With r2SCAN, we obtain for LaAu2Ge2 (I4/mmm) (no spin) an E_form of -0.64 eV/atom. With PBE, we obtain for K3BS3 (P21/m) an E_form of -1.04 eV/atom. Calculations on LiMgPdSn-type MnCoNiAl with HSE06 yield an E_form of -0.49 eV/atom. With r²SCAN+D4, we obtain for WSb2O6 (Pc) an E_form of -1.87 eV/atom. With r2SCAN, we obtain for LiAgO2 (Pmmm) an E_form of -0.81 eV/atom. With r²SCAN+rVV10, we obtain for RuOCl2F (Immm) an E_form of -1.10 eV/atom. Calculations on LiCa2Ir2 (C2/c) with r2SCAN yield an E_form of -0.33 eV/atom. With r²SCAN+rVV10, we obtain for NaAuO2 (Cmcm) an E_form of -0.86 eV/atom. With r2SCAN, we obtain for Na2CaAl6 (P-3m1) an E_form of -0.10 eV/atom. With PBE, we obtain for Cs2AgMnCl6 (I4/mmm) an E_form of -1.38 eV/atom. With r²SCAN+U+rVV10, we obtain for lithium manganese(III) oxide (Cm) an E_form of -2.14 eV/atom. Experiment gives LiMnO2 (Pmmn) a formation enthalpy of -839.4 kJ/mol (powder, 300 K). With r2SCAN, we obtain for CoIr2Pd2 (R-3m) an E_form of 0.03 eV/atom. Calculations on CsVMoBr6 (P3m1) with r²SCAN+U yield an E_form of -1.28 eV/atom. With r2SCAN, we obtain for La2AlGe2 (Immm) an E_form of -0.79 eV/atom. Calculations on Ag3MnV2O8 (P-1) with r²SCAN+U yield an E_form of -1.64 eV/atom. With HSE06+D3, we obtain for BrClO4 (P21) an E_form of 0.23 eV/atom.